Computed values

Calculations on C14 Cr₂Ti in P6₃/mmc, no. 194 with OFR2 yield a B0 of 216 GPa. Experimentally, it has a bulk modulus of 159 GPa (C14).
Calculations on rhombohedral KIO3 in R3m with PBE+D3 yield a static relative permittivity of 9.6. In the lab, KIO3 (P1) shows a static permittivity of 16.85 (298 K, at 2 MHz).
With revPBE+D3, we obtain for LiI in Fm-3m, no. 225 a volume per atom of 24.5 Å³ per atom. As measured, it has a volume of 27.00 Å³/atom (diffraction).
With B3LYP, we obtain for CuCdSe₂O₆ in P2₁/c, no. 14 a local spin moment on Cu of 0.72 μB.
Calculations on FeKO₂ in Pbca, no. 61 with r²SCAN0 yield a theoretical smallest direct band-gap energy Eg,dir of 6.08 eV.
With r²SCAN+D4, we obtain for CrOCl in Pmmn, no. 59 an elastic constant C33 of 30.5 GPa, an elastic constant C44 of 12.3 GPa and an elastic constant C66 of 62.1 GPa.
With DFT-HSE06, we obtain for AuRbI₃ in C2/m, no. 12 (r2SCAN+rVV10 optimized structure) a theoretical Eg of 0.85 eV. In the lab, AuRbI3 (C2/m) shows a band gap of 1.11 eV (distorted double perovskite, monoclinic, powder absorption spectroscopy).
With revPBE, we obtain for MgEu₉B₂₀O₄₁S₂ in P6₃/m, no. 176 a local spin moment on Eu of 6.36 μB.